1. Na2W2O7 (I4/mmm): r²SCAN volume 13.0 Å³/atom; vs observed: Na2W2O7 (Cmce): volume 14.36 Å³/atom (diffraction)
2. NiSe4S2Br2 (P-1): HSE06 calculated band gap 1.91 eV
3. CdI2-type GeS2, spin polarisation off: HSE06+D3 volume 18.7 Å³/atom; vs observed: GeS2 (I-42d): volume 22.88 Å³/atom (diffraction)
4. NbTl7Se2 (P-6m2): r²SCAN density 10.01 g/cm³, energy above competing phases 19 meV/atom, cohesive energy 2.93 eV/atom, states at Fermi level 0.32 per eV per atom
5. NH4VCl3 (Cmcm), double counting: following, kelvin: 600: PBEsol+DMFT at 600 K magnetic ions' share of the states at the poorer edge of the gap by DMFT, taken as 0 if there is no gap or a wide band sets it 85 %
6. Ho2Cs3F9 (P6_3/mmc): HSE06 (remark: 4f levels left out) calculated band gap 8.38 eV
7. BeCN2 (I-4m2): HSE06+D3 calculated band gap 5.01 eV
8. alpha-MoCl3 (C2/m): r²SCAN+D4 net moment 0.00 μB/atom
9. Co6P (P4/mmm), transition: Curie: PBE force theorem Curie-Weiss temperature by the force theorem 1103 K, magnon bandwidth by the force theorem 687 meV, spin-wave stiffness by the force theorem 453 meV Å²
10. WNb2TaS8 (Cm): r²SCAN+rVV10 density 5.83 g/cm³, cohesive energy 5.71 eV/atom, states at Fermi level 0.257 per eV per atom
11. CrPdRbF6 (Pmmm): r²SCAN+U fit to orders, Monte Carlo Néel temperature by the fit to orders 236 K
12. V2H (I4_1/amd): r²SCAN density 6.00 g/cm³, energy above competing phases 34 meV/atom, cohesive energy 4.05 eV/atom, states at Fermi level 0.78 per eV per atom
13. U2BiO2 (I4/mmm): r²SCAN energy of formation -2.43 eV/atom
14. CoGaAl2O6 (R3): r²SCAN+U bulk modulus 254 GPa
15. Re2PbO8 (P-3m1): r²SCANh energy of formation -1.67 eV/atom
16. SnAgSe2 (R-3m): GGA-PBE density 6.77 g/cm³, energy above competing phases 1 meV/atom, cohesive energy 3.02 eV/atom, states at Fermi level 0.25 per eV per atom; vs observed: SnAgSe2 (cubic, Fm-3m): density 6.97 g/cm³